Simulation summary

Q: What does r²SCAN give for LuScBiTe (P1)?
A: The atomic volume is 27.5 Å^3/atom.

Q: What does WC give for MgHg4Se4Te (I-4m2) (+3.6% biaxial strain in the (001) plane) (remark: without LO-TO splitting)?
A: The highest Γ-point phonon frequency is 276 cm^-1.

Task: estimate the MACE-MPA-0 (machine-learned potential) result for BiGaO2S (P4mm).
Answer: atomic volume 16.3 Å^3/atom

Q: What does MACE-MPA-0 (machine-learned potential) give for ZrGeO4 (Cmmm) (under biaxial strain of -3% in the (001) plane)?
A: The atomic volume is 11.1 Å^3/atom.
Experimentally, unstrained ZrGeO4 (I41/a) has a volume of 10.41 Å³/atom (diffraction).

Q: What does vdW-DF2 give for Al2NP (P3m1)?
A: The arithmetic mean of the Voigt and Reuss shear moduli is 60.24 GPa, the Young's modulus (Voigt–Reuss–Hill average) is 148.8 GPa, the C11 is 168.0 GPa, the C12 is 57.51 GPa, the C13 is 40.62 GPa and the C33 is 234.1 GPa.

Q: What does SCAN+rVV10 give for ordered K0.5Li0.5F (R-3m)?
A: The heat of formation is -2.85 eV atom⁻¹.

Q: What does LDA give for ordered Mo3Sn0.5Ge0.5 (Pm-3)?
A: The bulk modulus B is 254 GPa.

Q: What does RPA@r²SCAN give for CaAgSbO4 (I-4) (remark: doubtful: it includes the strain energy of another functional's geometry)?
A: The heat of formation is -1.58 eV atom⁻¹.